[PET-MAD-S 1.6 (machine-learned potential)] Cr₃B₄ (#71), uniaxially strained by -0.8% along [001]: energy difference ΔE with respect to the unstrained lattice = 0.857 meV atom⁻¹, uniaxial tensile stress (negative in compression) = -4.374 GPa
[LDA] Li₂HgSiS₃Se (#8) (remark: doubtful): hole effective mass mh* harmonically averaged over directions = 1.375 m₀
[BEEF-vdW] Pt₂Pd₃Si₄ (#156), under 2.5 GPa pressure: N(E) within ~0.2 eV of EF = 0.372 states/eV per atom
[GGA-PBEsol] La₄Pd₃Rh (#2), +2% (001) biaxial strain: atomic volume = 24.4 Å³/atom
[evGW0@r2SCAN] Ti₂SnPtS₈ (#156), -2.4% (0001) biaxial strain: computed lowest direct bandgap = 1.652 eV
[r²SCAN] Nb₃Co₄Al (#123): atomic volume = 13.3 Å³/atom
[HSE] ordered Hf₀.₇₅Ti₀.₂₅S₁.₅Se₀.₅ (#12): computed lowest direct bandgap = 0.917 eV
[HSE] CsMgBiBr₆ (#163): ΔHf = -1.42 eV/atom
[HSE06+D3(BJ)] W2As2Se (R-3m): computed band gap = 0.00 eV
[GGA-PBEsol] MnCo2Sn (Fm-3m), +3% uniaxial strain along [110]: atomic volume = 13.0 Å³/atom [measured: unstrained MnCo2Sn (Fm-3m): volume 13.57 Å³/atom (diffraction)]
[r2SCAN+D3(BJ)] ordered Zr₀.₅Ti₀.₅Se₂ (#10): ΔHf = -1.42 eV/atom
[PET-OMat-S (machine-learned potential)] Cd₄TaNbO₉ (#158): shear modulus (VRH average) = 36.05 GPa, E_Hill = 98.97 GPa, elastic tensor component C11 = 211.5 GPa, elastic tensor component C12 = 124.8 GPa, elastic tensor component C13 = 85.06 GPa, elastic tensor component C33 = 171.1 GPa
[B1WC] Ba₂AuN (#160): computed band gap = 1.54 eV
[PBEsol+DMFT] Fe2TeSeS2 (Pm), +3% biaxial strain in the (100) plane: maximum dynamically screened moment of a d shell in the paramagnetic state = 0.319 μ_B, largest instantaneous d-shell magnetic moment = 1.687 μ_B
[GGA-PBEsol] ordered W₀.₇₅Mo₀.₂₅O₃ (#107): atomic volume = 13.9 Å³/atom
[GAM] CsAg₂OCl (#123): computed band gap = 0.19 eV
[MS-PBEl] Sr4BaS5 (I4/m) (remark: doubtful: it includes the strain energy of another functional's geometry): ΔHf = -2.20 eV/atom
[HSE06+D3] Ga2TeSe (P-3m1): lattice constant a = 3.922 Å, lattice parameter c = 33.59 Å, density ρ = 5.135 g/cm³, nearest-neighbor distance averaged over all atoms = 2.506 Å, minimum distance from Se to its nearest neighbors = 2.507 Å, maximum first-shell bond length around selenium = 2.508 Å
[HSE] Pd₂AgCu₃ (#123): ΔHf = -0.15 eV/atom
[GFN1-xTB (tight binding)] B2PAs (P3m1), +1.2% biaxial strain in the (0001) plane: atomic volume = 12.8 Å³/atom
[GGA-PBEsol] YbMn₂Ga₂ (#139) (remark: not the ground state; 4f moments left out): N(E) within ~0.2 eV of EF = 0.848 states/eV per atom, degree of spin polarisation around EF = -47.13 %, largest on-site spin moment = 2.616 μ_B
[GW (G0W0 from HSE06)] Bi₃S₃O₂ (#139), under 1 GPa pressure: computed lowest direct bandgap = 0.922 eV
[HSE] Y₅N (#166): atomic volume = 26.9 Å³/atom
[LDA] TiCo₄Cu (#216): N(E) within ~0.2 eV of EF = 1.388 states/eV per atom, degree of spin polarisation around EF = -58.79 %, largest on-site spin moment = 1.003 μ_B